| Compound | Space group | Case | Method | Volume [Å³/atom] | experiment |
|---|---|---|---|---|---|
| monoclinic CaSeS | Cc | - | MACE-MPA-0 (machine-learned potential) | 24.8 | - |
| B1 PbS | - | - | PBE | 27.0 | volume = 26.15 Å³/atom (diffraction) |
| monoclinic VNbSe4 | P2_1/c | - | r²SCAN | 21.3 | - |
| trigonal ordered Mg0.5Cd0.5Te | P3m1 | uniaxial strain ε = +1.5% along [11-20] | PET-MAD-S 1.6 (machine-learned potential) | 34.6 | - |